Calculated properties

1. TaRe3S4Te4 (space group R3m), Sb substituting for Ta, 1 in 4: r²SCAN+SOC density of states within about 0.4 eV of the Fermi energy 0.383 states/eV per atom
2. FeGe2 (space group No. 136): HSE06 (remark: doubtful) computed max. energy gap near EF 0.558 eV, computed gap between the highest occupied and lowest unoccupied levels 0.558 eV; vs lab value: FeGe2 (I4/mcm): band gap 0 eV (metallic, no gap)
3. VTaO4 (space group No. 13), Ta(i)[0], 24-atom cell: PBEsol+DMFT largest persistent d-electron local moment in the paramagnet 2.858 Bohr magnetons, max. instantaneous d moment 2.970 Bohr magnetons
4. Mg2VI6 (space group No. 2), Br(I) (next to 3 Mg), 1 in 24: rVV10 energy of substitution -0.5 eV
5. CaMgCu (space group P4/nmm): PET-OMat-S (machine-learned potential) V/N 23 Å3/atom
6. MgCd4S3Te2 (space group No. 119), (100)-oriented surface, 8.6 Å film: AM05 (remark: doubtful: it includes the strain energy of another functional's geometry) specific surface energy 0.3 J/m^2
7. TaW8Mo3 (space group No. 12), W(Mo)[0] (next to 1 Mo and 7 W), 36-atom cell, from the pure elements: GAM (remark: doubtful: it includes the strain energy of another functional's geometry) ΔEf 0.0 eV
8. Y2Pt2Bi (space group No. 127), Y(Pt)[0], 30-atom cell: r2SCAN average outward displacement of the defect's nearest neighbors 0.205 angstrom, largest displacement magnitude among host-lattice atoms 0.526 angstrom
9. Ti2MnIr2CuGa2 (space group No. 115): HSE06 density of states within about 0.4 eV of the Fermi energy 0.241 states/eV per atom
10. Na3ScF6 (space group No. 14), (001)-oriented surface, 8.1 Å film: r2SCAN specific surface energy 0.5 J/m^2
11. Mg4In2N (space group No. 141), Vac(N)[0], 28-atom cell: r2SCAN average outward displacement of the defect's nearest neighbors 0.064 angstrom, largest displacement magnitude among host-lattice atoms 0.085 angstrom
12. UIrSi3 (space group I4mm), (100) surface, 8.2 Å film: r2SCAN specific surface energy 1.4 J/m^2
13. AgTaS3 (space group No. 63): LDA (remark: doubtful: it includes the strain energy of another functional's geometry) formation enthalpy -0.9 eV atom⁻¹
14. Mn3N2 (space group No. 123), Ti(Mn) (5-fold site), 1 in 24: r2SCAN energy of substitution -1.9 eV
15. RuCo2NiAl4 (space group P4/mmm): r2SCAN computed band gap 0.0 eV
16. In2GaP2As (space group Cm), (010) surface, 4.1 Å film: HSE06 E_vac − E_CBM 3.3 eV
17. Ta2MoCo9 (space group P-3m1): MACE-MPA-0 (machine-learned potential) (remark: without LO-TO splitting) ω_max(Γ) 254 cm⁻¹
18. LaSb (space group P4/mmm), (110) surface, 8.8 Å film: optB86b-vdW vacuum work function 3.6 eV
19. Zn5S2SeTe2 (space group Cm), neutral S vacancy (site 1 of 2), 30-atom cell, from the pure elements: PET-OMAD-S (machine-learned potential) ΔEf 3.6 eV
20. AuSb3Se3 (space group No. 11): PBEsol density of states within about 0.4 eV of the Fermi energy 0.357 states/eV per atom
21. Ca3Mg4Y2 (space group P-3m1): PET-OMAD-S (machine-learned potential) lowest zone-centre optic mode frequency (negative when imaginary) 69.13 cm⁻¹
22. Zr3Ag (space group Pm-3n): HSE06 density of states within about 0.4 eV of the Fermi energy 0.826 states/eV per atom
23. Pb3CdSSe3, Se(S)[0] in a sheet, 32-atom cell: HISS computed max. energy gap near EF 1.828 eV, computed gap between the highest occupied and lowest unoccupied levels 1.828 eV
24. Cs3BAs2 (space group C2/c), (110) surface, 6.7 Å film: HSE06 E_vac − E_CBM 1.2 eV
25. TaPt2 (space group No. 139): PET-MAD-S 1.6 (machine-learned potential) formation enthalpy -0.8 eV atom⁻¹
26. YSc7 (space group Fm-3m), Zr substituting for Y, 1 in 4: r²SCAN+SOC density of states within about 0.4 eV of the Fermi energy 1.718 states/eV per atom
27. Nb4AlC3 (space group No. 194), Si(C) (site 1 of 2), 4.17% Si: MS-PBEl density of states within about 0.4 eV of the Fermi energy 0.312 states/eV per atom
28. CdBr2, 2D sheet: HSE06 VBM depth below vacuum 8.1 eV
29. K2AuCoO4 (space group No. 38), (010)-oriented surface, 4.4 Å film: PBEsol E_vac − E_CBM 2.5 eV
30. ordered In0.25Al0.75P (space group No. 115), In(Al)[0] (site 2 of 4), 32-atom cell, from the pure elements: HSE06 ΔEf 0.9 eV
31. Zn3S2Te (space group No. 44), Vac(Zn)[0] (next to 2 S and 2 Te), 30-atom cell, from the pure elements: HSE06 ΔEf 2.7 eV
32. PdAl (space group No. 198), Ru(Pd), 1 in 16: HISS density of states within about 0.4 eV of the Fermi energy 0.286 states/eV per atom